First-principles data

[HSEsol] ErFeO₃ orthoferrite: electronic part of the relative permittivity (εel) = 5.03
[r2SCAN0] BiTaO4 (Pnna): electronic part of the relative permittivity (εel) = 4.76
[PBE] tarapacaite (K₂CrO₄): electronic part of the relative permittivity (εel) = 2.68
[RPBE] NaI (Fm-3m): electronic part of the relative permittivity (εel) = 3.12; vs measured: electronic permittivity 2.91 (NaCl type)
[revPBE+D3] triclinic Ag₂Mo₂O₇: electronic part of the relative permittivity (εel) = 5.87
[BLYP] tetragonal KN₃: electronic part of the relative permittivity (εel) = 2.41; vs measured: electronic permittivity 2.3
[PBE0] scheelite-type SrMoO4 (I41/a): electronic part of the relative permittivity (εel) = 3.27
[r2SCAN] β-LiGaO₂: electronic part of the relative permittivity (εel) = 3.10; vs measured: electronic permittivity 3.017 (along c, ellipsometry)
[r2SCAN] bismutocolumbite (BiNbO₄): electronic part of the relative permittivity (εel) = 5.52
[PBEsol] rock-salt NaF (Fm-3m): electronic part of the relative permittivity (εel) = 1.90; vs measured: electronic permittivity 1.74
[PBEsol+U] lawrencite (FeCl₂) (#166) (remark: on the crystal relaxed again in that): electronic part of the relative permittivity (εel) = 3.43
[revPBE] orthorhombic LiCuVO₄ (remark: it relaxed far from the starting structure): electronic part of the relative permittivity (εel) = 5.37
[PBE] cubic BaZrO₃ (#221): electronic part of the relative permittivity (εel) = 4.87; vs measured: electronic permittivity 4
[r2SCAN] CaWO4 (I41/a), on the r2SCAN+rVV10 structure: electronic part of the relative permittivity (εel) = 3.65; vs measured: electronic permittivity 3.65 (scheelite, in the basal plane)
[PBEsol] danburite (CaSi₂B₂O₈): electronic part of the relative permittivity (εel) = 2.87
[r2SCANh] Sr2YTaO6 (P21/c): electronic part of the relative permittivity (εel) = 3.87
[r2SCAN with spin-orbit coupling, by independent particles and with the shift to HSE06's gap] alpha-BiB₃O₆ (#5), structure relaxed at the r²SCAN level: electronic part of the relative permittivity (εel) = 3.33; vs measured: electronic permittivity 2.9 (monoclinic, single crystal, along b, 300 K, polarized IR reflectivity)
[BLYP] Ag₆Mo₁₀O₃₃ (#2) (remark: it relaxed far from the starting structure): electronic part of the relative permittivity (εel) = 4.44
[r2SCAN+D3] γ-CuI (#216): electronic part of the relative permittivity (εel) = 5.76; vs measured: electronic permittivity 5.5 (optical dielectric constant)
[r2SCAN] BaTi₄O₉ (#59): electronic part of the relative permittivity (εel) = 5.21
[HSE06+D3] columbite CaNb₂O₆: electronic part of the relative permittivity (εel) = 4.13
[r2SCAN+D3] KF (Fm-3m): electronic part of the relative permittivity (εel) = 1.95; vs measured: electronic permittivity 1.85 (square of refractive index)
[r2SCAN0] BaNd₂Ti₃O₁₀ (#11) (remark: it relaxed far from the starting structure): electronic part of the relative permittivity (εel) = 4.28
[B3LYP] Y3Fe5O12 (Ia-3d): electronic part of the relative permittivity (εel) = 4.86; vs measured: electronic permittivity 4.84 (garnet)
[r2SCAN+D3] orthorhombic perovskite SmScO₃: electronic part of the relative permittivity (εel) = 4.47
[revPBE+D3] MgTa2O6 (P42/mnm): electronic part of the relative permittivity (εel) = 5.04
[r2SCAN+rVV10 with independent particles and r2SCAN+rVV10's gap] rhombohedral Bi₂Te₃, structure relaxed with r2SCAN+rVV10: electronic part of the relative permittivity (εel) = 26.5; vs measured: electronic permittivity 85 (in the basal plane)
[PBEsol] Ba₃Sr₂Ti₅O₁₅ (#12): electronic part of the relative permittivity (εel) = 6.57
[HSE06] BaFeF₄ (#36), structure relaxed at the r²SCAN level (remark: on the structure from r²SCAN): electronic part of the relative permittivity (εel) = 2.37
[revPBE] parascandolaite (KMgF₃): electronic part of the relative permittivity (εel) = 2.03; vs measured: electronic permittivity 1.85 (single crystal, infrared reflectivity at room temperature)
[HSE06+D3] cubic Na₂WO₄: electronic part of the relative permittivity (εel) = 2.69
[r2SCAN] ZnTa2O6 (P42/mnm), on the r2SCAN+D4 structure: electronic part of the relative permittivity (εel) = 5.10